{"formula": "Ru3SiV2", "sg": "P-3m1, No. 164", "xc": "DFT-r2SCAN", "bulk elastic modulus [GPa]": 270}
{"formula": "Mn15Ni16Ti(110) surface", "sg": "Fm-3m, No. 225", "xc": "DFT-r2SCAN", "surface energy per unit area [J/m^2]": 2.0}
{"formula": "Ag3CsEr2Te5", "sg": "Cmcm, No. 63", "xc": "r²SCAN+rVV10", "ρ_calc [g/cm³]": 7.06, "formation energy with respect to competing phases [meV/atom]": -9}
{"formula": "silver aluminium oxide", "sg": "Pna2_1, No. 33", "xc": "DFT-r2SCAN", "E_f [eV/atom]": -2.1}
{"formula": "Ca2Ga2GeO7", "sg": "P2_1, No. 4", "xc": "DFT-r2SCAN", "electronic contribution to the dielectric constant": 3.15, "lowest zone-center optical phonon frequency [cm-1]": 28, "ω_max(Γ) with LO–TO splitting [cm-1]": 849}
{"formula": "orthorhombic MgGeN2", "sg": "Pna21", "xc": "DFT-PBEsol", "calculated band gap [eV]": 2.7, "experiment": "MgGeN2 (Pna21): band gap 4.28 eV (film, optical transmittance)"}
{"formula": "LaPdIn2", "sg": "Cmcm", "xc": "DFT-r2SCAN", "calculated band gap [eV]": 0.0}
{"formula": "petříčekite (copper diselenide)", "xc": "DFT-r2SCAN", "modulus of rigidity [GPa]": 28, "elastic modulus (E) [GPa]": 74}
{"formula": "strontium tellurite", "sg": "P2_1/m, No. 11", "xc": "derived from a search for surface states (r²SCAN)", "fraction of the bulk semilocal band gap retained at the surface [%]": 98}
{"formula": "SbSe3Y", "sg": "R3m, No. 160", "xc": "DFT-HSE06", "calculated minimum direct band gap [eV]": 1.14}
{"formula": "ordered Mg0.8Zn0.2O", "sg": "I4/m, No. 87", "xc": "DFT-r2SCAN", "ρ_calc [g/cm³]": 4.30, "formation energy with respect to competing phases [meV/atom]": 17, "cohesive energy Ec [eV/atom]": 4.94}
{"formula": "Co7Pt", "sg": "P-6m2, No. 187", "xc": "DFT-r2SCAN", "E_f [eV/atom]": 0.0}
{"formula": "O16PbZr7", "sg": "P1, No. 1", "xc": "DFT-r2SCAN", "magnetic moment per atom [μB/atom]": 0.0}
{"formula": "C14 Al2Hf(10-10) surface", "sg": "P6_3/mmc, No. 194", "xc": "DFT-r2SCAN", "surface energy per unit area [J/m^2]": 1.8}
{"formula": "Ca3NP", "sg": "Pm-3m, No. 221", "xc": "DFT-HSE06", "calculated band gap [eV]": 1.6}
{"formula": "CdNiSc4", "sg": "F-43m, No. 216", "xc": "DFT-r2SCAN", "remark": "the magnetic order is undecided", "highest magnetic moment on any atom [μ_B]": 0.19, "net magnetization [T]": 0.10, "absolute value of the spin polarization at EF [%]": 20}